According to DFT-r2SCAN, Zr2W3TiC6 (P4mm) (+2% biaxial strain in the (100) plane) has a volume of 11 Å³/atom.

According to MACE-MPA-0 (machine-learned potential), tetragonal CrTa$_2$ (I4/mmm) (+1% strain applied along the [110] axis) has a volume of 16 Å³/atom.

At the rev-vdW-DF2 level, triclinic BiS$_4$Sb (P-1) shows a volume of 24 Å³/atom.

At the rVV10 level, C5FeO5 (C2/c) shows a volume of 15 Å³/atom. Measurements on it find a volume of 16.01 Å³/atom (diffraction).

At the DFT-r2SCAN level, trigonal Au$_3$PdSn$_6$ (P3m1) (under biaxial strain of -1.6% in the (0001) plane) shows a volume of 23 Å³/atom.

At the DFT-r2SCAN level, Ir3Te4 (R-3m) (+0.8% biaxial strain in the (11-20) plane) shows a volume of 24 Å³/atom.

At the PET-OMat-S (machine-learned potential) level, AgIn5 (Cmmm) (remark: doubtful: it relaxed to a cell whose proportions differ from the given one's by over 8%) shows a volume of 26 Å³/atom.

According to SevenNet-0 (machine-learned potential), Ti2Rh2Co2ZnAl (P-4m2) has a volume of 14 Å³/atom.

At the PET-OMat-S+D3(BJ) (machine-learned potential) level, monoclinic C$_6$H$_{14}$O$_5$ (C2) (external pressure of 4.5 GPa) shows a volume of 6 Å³/atom. Measurements on C6H14O5 (C2) at ambient pressure find a volume of 7.92 Å³/atom (296 K, diffraction).

According to DFT-HSE06, Fe3Si (Fm-3m) (-1.5% uniaxial strain along [111]) (remark: doubtful) has a volume of 12 Å³/atom. As measured, unstrained Fe3Si (Fm-3m) has a volume of 11.34 Å³/atom (diffraction).

At the PET-MAD-S 1.6 (machine-learned potential) level, trigonal AgAuCl$_6$ (P312) (under biaxial strain of +2.25% in the (0001) plane) shows a volume of 24 Å³/atom.

At the SOGGA level, rhombohedral Fe$_6$Ge$_4$Sc (R-3m) (spin-parallel state) shows a volume of 13 Å³/atom.

According to rMS-RPBEl, orthorhombic Cr$_3$Mn$_2$RuTa$_2$ (Pmmm) (remark: doubtful) has a volume of 14 Å³/atom.

At the DFT-HSE06 level, monoclinic Hf$_3$O$_8$Zr (Cc) shows a volume of 10 Å³/atom.

At the DFT-PBEsol level, rhombohedral Pd$_2$Rh$_3$ (R-3m) shows a volume of 14 Å³/atom.

At the DFT-r2SCAN level, Ag5Zn4Al (P4/mmm) shows a volume of 16 Å³/atom.